CsLiZnF₆ (space group P3̄1c) | PET-MAD-S 1.6 (machine-learned potential) | modulus of rigidity (Hill average): 10.76 GPa | E_VRH: 27.88 GPa | C11: 39.38 GPa | C12: 18.13 GPa | C13: 14.06 GPa | C33: 34.41 GPa
Ta₂CrFe (space group P4₂/mmc) | MACE-MPA-0 (machine-learned potential) | modulus of rigidity (Hill average): 105.8 GPa | E_VRH: 277.6 GPa | highest phonon frequency at q = 0 for the cell used in the calculation: 296.2 cm⁻¹ | relative energy E_rel (reference: Fm3̄m ordering): -9.808 meV per atom | Poisson's ratio (Voigt–Reuss–Hill average): 0.312 | speed of sound (longitudinal, polycrystalline): 5.372 km s⁻¹
Cd₂HgS₂Te (space group Imm2) | DFT (PBEsol) | modulus of rigidity (Hill average): 15.64 GPa | E_VRH: 42.72 GPa | Poisson's ratio (Voigt–Reuss–Hill average): 0.366 | speed of sound (longitudinal, polycrystalline): 3.471 km s⁻¹ | transverse elastic wave velocity in the polycrystal: 1.597 km s⁻¹ | Debye temperature from elastic constants: 176.7 K
NiCu₂Al₄ (space group Cmmm) | MACE-MPA-0 (machine-learned potential) | modulus of rigidity (Hill average): 63.86 GPa | E_VRH: 164.3 GPa | Poisson's ratio (Voigt–Reuss–Hill average): 0.286 | speed of sound (longitudinal, polycrystalline): 6.535 km s⁻¹ | transverse elastic wave velocity in the polycrystal: 3.578 km s⁻¹ | Debye temperature from elastic constants: 493.2 K
CsHgScCl6 (space group P312) | DFT (PBEsol) | modulus of rigidity (Hill average): 4.48 GPa | E_VRH: 12.27 GPa | C11: 28.38 GPa | C12: 17.27 GPa | C13: 11.61 GPa
CdHg₂S₂Se (space group R3m) | DFT (r2SCAN) | modulus of rigidity (Hill average): 14.60 GPa | E_VRH: 40.28 GPa | C11: 77.56 GPa | C12: 48.27 GPa | C13: 40.08 GPa | C33: 87.55 GPa
ordered Sc₃P₂Se₀.₅S₀.₅ (space group C2) | PET-MAD-S 1.6 (machine-learned potential) | modulus of rigidity (Hill average): 62.40 GPa | E_VRH: 151.8 GPa | Poisson's ratio (Voigt–Reuss–Hill average): 0.217 | speed of sound (longitudinal, polycrystalline): 6.824 km s⁻¹ | transverse elastic wave velocity in the polycrystal: 4.104 km s⁻¹ | Debye temperature from elastic constants: 507.8 K
ordered Mg₀.₂₅Cd₀.₂₅Hg₀.₅Se (space group I4̄2m) | SevenNet-0 (machine-learned potential) | modulus of rigidity (Hill average): 12.61 GPa | E_VRH: 34.51 GPa | C11: 54.14 GPa | C12: 38.75 GPa | C13: 38.65 GPa | C33: 53.14 GPa
CsAgC₂ (space group P4₂/mmc) | DFT (r2SCAN) | modulus of rigidity (Hill average): 10.52 GPa | E_VRH: 27.55 GPa | C11: 131.5 GPa | C12: 4.76 GPa | C13: 7.46 GPa
ordered Ta₀.₆₂₅Nb₀.₃₇₅ (space group Im3̄m) | DFT (PBEsol) | modulus of rigidity (Hill average): 57.59 GPa | E_VRH: 157.5 GPa | C11: 278.1 GPa | C12: 159.0 GPa | C44: 56.31 GPa | Poisson's ratio (Voigt–Reuss–Hill average): 0.368
Nb₃Ru₄Ge₄ (space group Immm) | SevenNet-l3i5 (machine-learned potential) (remark: doubtful: it relaxed to a cell whose proportions differ from the given one's by over 8%) | modulus of rigidity (Hill average): 40.62 GPa | E_VRH: 113.7 GPa | Poisson's ratio (Voigt–Reuss–Hill average): 0.400 | speed of sound (longitudinal, polycrystalline): 5.115 km s⁻¹ | transverse elastic wave velocity in the polycrystal: 2.092 km s⁻¹ | Debye temperature from elastic constants: 280.8 K
ordered ScTe₀.₅Se₀.₅ (space group Cm) | SevenNet-l3i5 (machine-learned potential) | modulus of rigidity (Hill average): 31.49 GPa | E_VRH: 82.55 GPa | highest phonon frequency at q = 0 for the cell used in the calculation: 221.1 cm⁻¹ | E − E(R3m order, 40% unlike pairs): 45.88 meV per atom | Poisson's ratio (Voigt–Reuss–Hill average): 0.311 | speed of sound (longitudinal, polycrystalline): 4.658 km s⁻¹
Ti₂CrAg (space group P4/mmm), keeping the Zr₂CrAg lattice | MACE-MPA-0 (machine-learned potential) (remark: doubtful: it relaxed to a cell whose proportions differ from the given one's by over 8%) | modulus of rigidity (Hill average): 20.96 GPa | E_VRH: 53.06 GPa | C11: 91.43 GPa | C12: 5.62 GPa | C13: 25.72 GPa | C33: 48.75 GPa
RePdO₄ (space group P2₁/c) | SevenNet-l3i5 (machine-learned potential) | modulus of rigidity (Hill average): 63.55 GPa | E_VRH: 161.7 GPa | Poisson's ratio (Voigt–Reuss–Hill average): 0.272 | speed of sound (longitudinal, polycrystalline): 4.885 km s⁻¹ | transverse elastic wave velocity in the polycrystal: 2.733 km s⁻¹ | Debye temperature from elastic constants: 400.1 K
BaB₂GeO₆ (space group R3̄) | DFT (r2SCAN) | modulus of rigidity (Hill average): 53.38 GPa | E_VRH: 139.8 GPa | C11: 290.4 GPa | C12: 81.20 GPa | C13: 88.27 GPa
WZnAl₂ (space group I4̄m2) | PET-OMAD-S (machine-learned potential) | modulus of rigidity (Hill average): 93.47 GPa | E_VRH: 233.0 GPa | E − E(I4/mmm): 15.09 meV per atom | Poisson's ratio (Voigt–Reuss–Hill average): 0.247 | speed of sound (longitudinal, polycrystalline): 5.635 km s⁻¹ | transverse elastic wave velocity in the polycrystal: 3.268 km s⁻¹
ordered AuGaTe₀.₂₅Se₁.₇₅ (space group Pm) | SevenNet-l3i5 (machine-learned potential) | modulus of rigidity (Hill average): 5.80 GPa | E_VRH: 15.79 GPa | Poisson's ratio (Voigt–Reuss–Hill average): 0.360 | speed of sound (longitudinal, polycrystalline): 2.053 km s⁻¹ | transverse elastic wave velocity in the polycrystal: 0.959 km s⁻¹ | Debye temperature from elastic constants: 105.0 K
SnCdSSe (space group Pmmn), keeping the SnGeSSe lattice | DFT (PBEsol) | modulus of rigidity (Hill average): 25.23 GPa | E_VRH: 67.89 GPa | Poisson's ratio (Voigt–Reuss–Hill average): 0.345 | speed of sound (longitudinal, polycrystalline): 4.100 km s⁻¹ | transverse elastic wave velocity in the polycrystal: 1.993 km s⁻¹ | Debye temperature from elastic constants: 236.7 K
LaOsSbO6 (space group P312) | DFT (PBEsol) | modulus of rigidity (Hill average): 50.54 GPa | E_VRH: 135.1 GPa | C11: 239.8 GPa | C12: 133.5 GPa | C13: 99.57 GPa | C33: 150.6 GPa
CrCo₃ (space group Pmmn) | MACE-MPA-0 (machine-learned potential) | modulus of rigidity (Hill average): 114.4 GPa | E_VRH: 292.9 GPa | Poisson's ratio (Voigt–Reuss–Hill average): 0.280 | speed of sound (longitudinal, polycrystalline): 6.481 km s⁻¹ | transverse elastic wave velocity in the polycrystal: 3.583 km s⁻¹ | Debye temperature from elastic constants: 540.0 K
AlGa₂N₂P (space group P3m1) | MACE-MPA-0 (machine-learned potential) | modulus of rigidity (Hill average): 55.24 GPa | E_VRH: 141.5 GPa | C11: 172.0 GPa | C12: 60.76 GPa | C13: 66.08 GPa | C33: 256.8 GPa
Hg2GeSe4 (space group I-42m) | PET-OMAD-S (machine-learned potential) | modulus of rigidity (Hill average): 11.84 GPa | E_VRH: 30.91 GPa | C11: 36.99 GPa | C12: 15.12 GPa | C13: 24.95 GPa | C33: 39.83 GPa
TaFe₂ (space group Fd3̄m) | PET-OMat-S (machine-learned potential) | modulus of rigidity (Hill average): 70.86 GPa | E_VRH: 178.1 GPa | C11: 205.9 GPa | C12: 80.07 GPa | C44: 76.71 GPa | Poisson's ratio (Voigt–Reuss–Hill average): 0.257 [experimental value: TaFe2 (P63/mmc): Young's modulus 282 GPa (nanoindentation)]
NbRh5 (space group Cmmm) | MACE-MPA-0 (machine-learned potential) | modulus of rigidity (Hill average): 124.5 GPa | E_VRH: 321.3 GPa | Poisson's ratio (Voigt–Reuss–Hill average): 0.290 | speed of sound (longitudinal, polycrystalline): 6.077 km s⁻¹ | transverse elastic wave velocity in the polycrystal: 3.303 km s⁻¹ | Debye temperature from elastic constants: 447.5 K
Sc₄PbTe₃ (space group Pm3̄m) | MACE-MPA-0 (machine-learned potential) | modulus of rigidity (Hill average): 33.39 GPa | E_VRH: 84.08 GPa | C11: 138.2 GPa | C12: 18.19 GPa | C44: 22.07 GPa | Poisson's ratio (Voigt–Reuss–Hill average): 0.259
Ti₂Ta₂W₂C₃ (space group C2/m) | MACE-MPA-0 (machine-learned potential) | modulus of rigidity (Hill average): 93.93 GPa | E_VRH: 251.2 GPa | Poisson's ratio (Voigt–Reuss–Hill average): 0.337 | speed of sound (longitudinal, polycrystalline): 5.597 km s⁻¹ | transverse elastic wave velocity in the polycrystal: 2.774 km s⁻¹ | Debye temperature from elastic constants: 394.0 K
ordered Mg₁.₅Zn₀.₅PbS₂Se (space group P1) | PET-OMAD-S (machine-learned potential) | modulus of rigidity (Hill average): 10.14 GPa | E_VRH: 28.39 GPa | Poisson's ratio (Voigt–Reuss–Hill average): 0.400 | speed of sound (longitudinal, polycrystalline): 3.688 km s⁻¹ | transverse elastic wave velocity in the polycrystal: 1.506 km s⁻¹ | Debye temperature from elastic constants: 171.4 K
Au₇Co (space group Fm3̄m) | DFT (r2SCAN) (remark: not the ground state; doubtful) | modulus of rigidity (Hill average): 29.40 GPa | E_VRH: 82.89 GPa | Poisson's ratio (Voigt–Reuss–Hill average): 0.410 | speed of sound (longitudinal, polycrystalline): 3.312 km s⁻¹ | transverse elastic wave velocity in the polycrystal: 1.295 km s⁻¹ | Debye temperature from elastic constants: 169.9 K
Mg₂HgSSe₂ (space group Cmc2₁) | MACE-MPA-0 (machine-learned potential) | modulus of rigidity (Hill average): 16.28 GPa | E_VRH: 43.72 GPa | Poisson's ratio (Voigt–Reuss–Hill average): 0.342 | speed of sound (longitudinal, polycrystalline): 3.893 km s⁻¹ | transverse elastic wave velocity in the polycrystal: 1.906 km s⁻¹ | Debye temperature from elastic constants: 212.2 K
AgRh₇ (space group R3̄m) | SevenNet-l3i5 (machine-learned potential) | modulus of rigidity (Hill average): 67.17 GPa | E_VRH: 182.2 GPa | C11: 351.1 GPa | C12: 168.4 GPa | C13: 126.9 GPa | C33: 354.6 GPa
PbHgS₂ (space group P4/mmm) | PET-MAD-S 1.6 (machine-learned potential) | modulus of rigidity (Hill average): 24.61 GPa | E_VRH: 65.14 GPa | C11: 95.03 GPa | C12: 53.09 GPa | C13: 38.29 GPa | C33: 104.6 GPa
Ga₂Al₂B₃As₇ (space group R3m) | MACE-MPA-0 (machine-learned potential) | modulus of rigidity (Hill average): 33.78 GPa | E_VRH: 87.77 GPa | C11: 110.7 GPa | C12: 45.56 GPa | C13: 46.95 GPa | C33: 165.9 GPa